Simulation summary

At the DFT (PBEsol) level, the (11-20) surface of hexagonal La2O3 (P-3m1) (3.9 Å film) shows an ionization potential of 4.09 eV.
At the DFT (r2SCAN) level, the point defect La_Ca in calcium hydride fluoride (F-43m) (1 in 8) shows a theoretical max. energy gap near EF of 4.170 eV and a theoretical energy gap between occupied and unoccupied states of 0.000 eV.
According to DFT (PBE), the point defect Si_Sb in a sheet of antimony telluride (5.56% Si) (remark: doubtful) has a total spin moment ms of the cell of 0.500 Bohr magnetons and a highest spin magnetic moment among all atomic sites of 0.057 Bohr magnetons.
At the SevenNet-0+D3(BJ) (machine-learned potential) level, BiSbSe2Te (R3m) shows a GH of 14.95 GPa, a VRH Young's modulus of 40.39 GPa, a c11 of 69.21 GPa, a c12 of 34.95 GPa, a c13 of 35.45 GPa and a c33 of 56.54 GPa.
At the DFT-LDA level, the (111) facet of bcc niobium (4.7 Å film) shows a mean nearest-neighbour (NN) spacing of 2.552 Å, a film thickness (nucleus to nucleus) of 3.281 Å and a smallest interatomic separation of 2.494 Å.
At the DFT (r2SCAN) level, Ga5In2P7 (Imm2) shows a heat of formation of -0.46 eV/atom.
According to DFT (PBEsol), the (110) facet of zinc-blende mercury sulfide (6.2 Å film) has an ionization potential of 5.53 eV. As measured, HgS (phase not stated) has an ionisation energy of 5.9 eV (photoelectric threshold).
At the DFT-LDA level, 3R-molybdenum disulfide (R3m) shows a directional harmonic mean hole mass ⟨1/mh*⟩⁻¹ of 0.671 m_0. As measured, MoS2 (2H, P63/mmc) has a hole mass of 0.8 m_e (in the basal plane, 20 K, ARPES).
At the DFT (PBE) level, the (001) facet of α-cristobalite-like carbon dioxide (P41212) (12.7 Å film) shows an electron affinity χ of 3.54 eV.
At the DFT (r2SCAN) level, a (001) film of indium (about 11 Å thick, with Al for the outermost In) (remark: doubtful: the k-mesh, or the interpolation on it, may be too coarse) shows a near-Fermi-level density of states (DOS, window half-width ≈ 0.2 eV) of 0.417 states/eV per atom.
According to HSE06+D3(BJ), the (11-20) surface of In2PSb (P3m1) (8.9 Å film) has an electron affinity χ of 3.65 eV.
According to DFT (r2SCAN), SnGeSi2O8 (C2) has a directional harmonic mean hole mass ⟨1/mh*⟩⁻¹ of 3.433 m_0 and a mixing enthalpy with respect to C2221 GeSiO4 and C2221 SnSiO4 of 0.705 meV/atom.